monoclinic K₂SnCl₆ (space group P2₁/c) by r2SCAN+rVV10 => highest Γ-point phonon frequency without LO–TO splitting 316 cm-1, frequency of the most intense Raman mode in the 120–400 cm⁻¹ range 310 cm-1, Raman efficiency of the most intense line between 120 and 400 cm⁻¹ 393.6 10⁻⁹ per cm and steradian, differential Raman cross-section per unit volume summed over all non-LO lines between 120 and 400 cm⁻¹ 628.7 10⁻⁹ per cm and steradian, Raman area ratio A_peak/A_total (strongest peak within 120–400 cm⁻¹ over full spectrum) 61 %; vs experiment: K2SnCl6 (Fm-3m): highest zone-centre phonon = 322 cm⁻¹ (powder, Raman spectroscopy)
rhombohedral CaTi(BO₃)₂ (space group R3̄) by r2SCAN meta-GGA => highest Γ-point phonon frequency without LO–TO splitting 1227 cm-1, frequency of the most intense Raman mode in the 120–400 cm⁻¹ range 394 cm-1, Raman efficiency of the most intense line between 120 and 400 cm⁻¹ 161.6 10⁻⁹ per cm and steradian, differential Raman cross-section per unit volume summed over all non-LO lines between 120 and 400 cm⁻¹ 199.1 10⁻⁹ per cm and steradian, Raman area ratio A_peak/A_total (strongest peak within 120–400 cm⁻¹ over full spectrum) 26 %
cubic Pd₃AgH (space group Pm3̄m) by r2SCAN meta-GGA => highest Γ-point phonon frequency without LO–TO splitting 303 cm-1, wavenumber of the softest optical phonon 128 cm-1, ν(H) with the other atoms fixed 283 cm-1
tetragonal CsN₃ (space group I4/mcm) by r2SCAN meta-GGA => highest Γ-point phonon frequency without LO–TO splitting 2090 cm-1, frequency of the most intense Raman mode in the 120–400 cm⁻¹ range 145 cm-1, Raman efficiency of the most intense line between 120 and 400 cm⁻¹ 587.4 10⁻⁹ per cm and steradian, differential Raman cross-section per unit volume summed over all non-LO lines between 120 and 400 cm⁻¹ 587.4 10⁻⁹ per cm and steradian, Raman area ratio A_peak/A_total (strongest peak within 120–400 cm⁻¹ over full spectrum) 44 %; vs experiment: highest zone-centre phonon = 2022 cm⁻¹ (azide antisymmetric stretch (nu3), infrared active)
tetragonal BeGa₂S₄ (space group I4̄) by r2SCAN meta-GGA => highest Γ-point phonon frequency without LO–TO splitting 540 cm-1, Raman efficiency of the most intense line between 120 and 400 cm⁻¹ 747.7 10⁻⁹ per cm and steradian, differential Raman cross-section per unit volume summed over all non-LO lines between 120 and 400 cm⁻¹ 1972.7 10⁻⁹ per cm and steradian, Raman area ratio A_peak/A_total (strongest peak within 120–400 cm⁻¹ over full spectrum) 37 %
tetragonal LaPd₂Si₂ (space group I4/mmm) by r2SCAN meta-GGA => highest Γ-point phonon frequency without LO–TO splitting 359 cm-1, wavenumber of the softest optical phonon 97 cm-1, La vibrational wavenumber (in phase with its own images) 112 cm-1
monoclinic K₂ThO₃ (space group C2/c) by r2SCAN meta-GGA => highest Γ-point phonon frequency without LO–TO splitting 554 cm-1, frequency of the most intense Raman mode in the 120–400 cm⁻¹ range 314 cm-1, Raman efficiency of the most intense line between 120 and 400 cm⁻¹ 26.5 10⁻⁹ per cm and steradian, differential Raman cross-section per unit volume summed over all non-LO lines between 120 and 400 cm⁻¹ 109.5 10⁻⁹ per cm and steradian, Raman area ratio A_peak/A_total (strongest peak within 120–400 cm⁻¹ over full spectrum) 22 %
orthorhombic GeOCl₂ (space group Cmc2₁) by r2SCAN meta-GGA => highest Γ-point phonon frequency without LO–TO splitting 896 cm-1, frequency of the most intense Raman mode in the 120–400 cm⁻¹ range 220 cm-1, Raman efficiency of the most intense line between 120 and 400 cm⁻¹ 34.6 10⁻⁹ per cm and steradian, differential Raman cross-section per unit volume summed over all non-LO lines between 120 and 400 cm⁻¹ 101.2 10⁻⁹ per cm and steradian, Raman area ratio A_peak/A_total (strongest peak within 120–400 cm⁻¹ over full spectrum) 8 %
TiAlSi (space group Cmcm) by r2SCAN meta-GGA => highest Γ-point phonon frequency without LO–TO splitting 403 cm-1, wavenumber of the softest optical phonon 177 cm-1, root mean square phonon frequency ω_rms 278 cm-1
BiCl3 (space group Pnma) by r2SCAN+rVV10 => highest Γ-point phonon frequency without LO–TO splitting 305 cm-1, frequency of the most intense Raman mode in the 120–400 cm⁻¹ range 238 cm-1, Raman efficiency of the most intense line between 120 and 400 cm⁻¹ 1917.1 10⁻⁹ per cm and steradian, differential Raman cross-section per unit volume summed over all non-LO lines between 120 and 400 cm⁻¹ 4046.9 10⁻⁹ per cm and steradian, Raman area ratio A_peak/A_total (strongest peak within 120–400 cm⁻¹ over full spectrum) 40 %
CaLaH5 (space group R3m) by r2SCAN meta-GGA => highest Γ-point phonon frequency without LO–TO splitting 1153 cm-1, ν (strongest IR line) 575 cm-1, relative contribution of the strongest band to the total infrared intensity 52 %, band strength A of the most intense infrared absorption 10065 km/mol per formula unit, ΣI_IR/V (all modes) 226.48 km/mol per Å³
SrNiO2 (space group Cmcm) by r2SCAN+U => highest Γ-point phonon frequency without LO–TO splitting 639 cm-1
trigonal CaMg₂Br₆ (space group P3̄1m) by r2SCAN+rVV10 => highest Γ-point phonon frequency without LO–TO splitting 277 cm-1, frequency of the most intense Raman mode in the 120–400 cm⁻¹ range 146 cm-1, Raman efficiency of the most intense line between 120 and 400 cm⁻¹ 169.2 10⁻⁹ per cm and steradian, differential Raman cross-section per unit volume summed over all non-LO lines between 120 and 400 cm⁻¹ 177.4 10⁻⁹ per cm and steradian, Raman area ratio A_peak/A_total (strongest peak within 120–400 cm⁻¹ over full spectrum) 89 %
Ni3InH (space group Pm-3m) by r2SCAN meta-GGA => highest Γ-point phonon frequency without LO–TO splitting 589 cm-1, wavenumber of the softest optical phonon 152 cm-1, H vibrational wavenumber (in phase with its own images) 587 cm-1
trigonal CsGaF₃ (space group P3̄m1) by r2SCAN meta-GGA => highest Γ-point phonon frequency without LO–TO splitting 602 cm-1, Raman efficiency of the most intense line between 120 and 400 cm⁻¹ 34.0 10⁻⁹ per cm and steradian, differential Raman cross-section per unit volume summed over all non-LO lines between 120 and 400 cm⁻¹ 99.0 10⁻⁹ per cm and steradian, Raman area ratio A_peak/A_total (strongest peak within 120–400 cm⁻¹ over full spectrum) 21 %
monoclinic NaIO₂F₂ (space group P2/c) by r2SCAN+rVV10 => highest Γ-point phonon frequency without LO–TO splitting 885 cm-1, Raman efficiency of the most intense line between 120 and 400 cm⁻¹ 36.6 10⁻⁹ per cm and steradian, differential Raman cross-section per unit volume summed over all non-LO lines between 120 and 400 cm⁻¹ 152.5 10⁻⁹ per cm and steradian, Raman area ratio A_peak/A_total (strongest peak within 120–400 cm⁻¹ over full spectrum) 9 %
monoclinic BaPb₃Cl₈ (space group Pm) by r2SCAN+rVV10 => highest Γ-point phonon frequency without LO–TO splitting 224 cm-1, frequency of the most intense Raman mode in the 120–400 cm⁻¹ range 170 cm-1, Raman efficiency of the most intense line between 120 and 400 cm⁻¹ 128.6 10⁻⁹ per cm and steradian, differential Raman cross-section per unit volume summed over all non-LO lines between 120 and 400 cm⁻¹ 723.0 10⁻⁹ per cm and steradian, Raman area ratio A_peak/A_total (strongest peak within 120–400 cm⁻¹ over full spectrum) 13 %
Mg2RhH6 (space group Fm-3m) by r2SCAN+rVV10 => highest Γ-point phonon frequency without LO–TO splitting 1823 cm-1, wavenumber of the softest optical phonon -71 cm-1
tetragonal CaRh₂Si₂ (space group I4/mmm) by r2SCAN meta-GGA => highest Γ-point phonon frequency without LO–TO splitting 413 cm-1, wavenumber of the softest optical phonon 172 cm-1, root mean square phonon frequency ω_rms 260 cm-1
triclinic CsTeF₅ (space group P1) by r2SCAN meta-GGA => highest Γ-point phonon frequency without LO–TO splitting 609 cm-1, frequency of the most intense Raman mode in the 120–400 cm⁻¹ range 241 cm-1, Raman efficiency of the most intense line between 120 and 400 cm⁻¹ 10.3 10⁻⁹ per cm and steradian, differential Raman cross-section per unit volume summed over all non-LO lines between 120 and 400 cm⁻¹ 28.0 10⁻⁹ per cm and steradian, Raman area ratio A_peak/A_total (strongest peak within 120–400 cm⁻¹ over full spectrum) 8 %
Ba2TiSnO6 (space group Fm-3m) by r2SCAN meta-GGA => highest Γ-point phonon frequency without LO–TO splitting 755 cm-1, frequency of the most intense Raman mode in the 120–400 cm⁻¹ range 127 cm-1, Raman efficiency of the most intense line between 120 and 400 cm⁻¹ 20.6 10⁻⁹ per cm and steradian, differential Raman cross-section per unit volume summed over all non-LO lines between 120 and 400 cm⁻¹ 34.5 10⁻⁹ per cm and steradian, Raman area ratio A_peak/A_total (strongest peak within 120–400 cm⁻¹ over full spectrum) 8 %
trigonal RbKTeO₃ (space group P3̄) by r2SCAN meta-GGA => highest Γ-point phonon frequency without LO–TO splitting 770 cm-1, frequency of the most intense Raman mode in the 700–1400 cm⁻¹ range 770 cm-1, Raman efficiency of the most intense line between 700 and 1400 cm⁻¹ 125.7 10⁻⁹ per cm and steradian, differential Raman cross-section per unit volume summed over all non-LO lines between 700 and 1400 cm⁻¹ 180.6 10⁻⁹ per cm and steradian, Raman area ratio A_peak/A_total (strongest peak within 700–1400 cm⁻¹ over full spectrum) 42 %
cubic Hf₆Cu₈Be₁₅ (space group Fm3̄m) by r2SCAN meta-GGA => highest Γ-point phonon frequency without LO–TO splitting 602 cm-1, wavenumber of the softest optical phonon 89 cm-1, root mean square phonon frequency ω_rms 362 cm-1
HgIn₂S₄ thiospinel by r2SCAN meta-GGA => highest Γ-point phonon frequency without LO–TO splitting 351 cm-1, ν (strongest IR line) 209 cm-1, relative contribution of the strongest band to the total infrared intensity 78 %, band strength A of the most intense infrared absorption 2528 km/mol per formula unit, ΣI_IR/V (all modes) 19.85 km/mol per Å³